Computed values

CoNiTe2 (space group P-3m1); DFT (PBE); lowest optical phonon at the zone centre (negative if imaginary) 89.87 cm⁻¹
Cu6TaVSe8 (space group P-4m2); WC; calculated band gap 1.0 eV
samarium monosulphide (space group Fm-3m), under uniaxial strain of +2% in the [110] direction; SCAN; net magnetic moment 2.9 μB/atom
WMoPt3Al7 (space group P312); RPBE; density of states within about 0.4 eV of the Fermi level 0.443 states/eV per atom
NiPdSi2 (space group P2_1), (100) plane strained biaxially by +4.5%; DFT (PBEsol); density of states within about 0.2 eV of the Fermi level 0.241 states/eV per atom; energy relative to the unstrained cell 17.23 meV/atom; mean in-plane stress, positive in tension 2.805 GPa
titanium monocarbide (space group P6_3/mmc); PET-MAD-S 1.6 (machine-learned potential); volume 12 Å³/atom; vs experiment: TiC (Fm-3m): volume 10.13 Å³/atom (diffraction)
33R-silicon carbide, under uniaxial strain of -0.8% in the [0001] direction; DFT (PBEsol); mean electron effective mass 0.49 m_e; vs experiment: unstrained SiC (phase not stated): electron mass 0.6 m_e
TiBiFe2O6 (space group R3), (0001) plane strained biaxially by +1%; DFT (PBEsol); net magnetic moment 0.0 μB/atom
Ba2Sr2MoRuO8 (space group Amm2), +2% (001) biaxial strain, out-of-plane dimension fixed; SevenNet-l3i5 (machine-learned potential); energy relative to the unstrained cell 10.14 meV/atom; mean in-plane stress, positive in tension 4.980 GPa
PZT 50/50 (space group I4mm), (001) plane strained biaxially by -0.8%; DFT (PBEsol); hole mass (harmonic mean over directions) 0.492 m_e; energy relative to the unstrained cell 1.218 meV/atom; mean in-plane stress, positive in tension -1.728 GPa
MnCoSn4 (space group I422); DFT (PBE) (remark: doubtful); net magnetic moment 0.0 μB/atom
HfSi3C2Ge2 (space group P3m1), P = 12 GPa; r2SCAN meta-GGA; density of states within about 0.2 eV of the Fermi level 0.373 states/eV per atom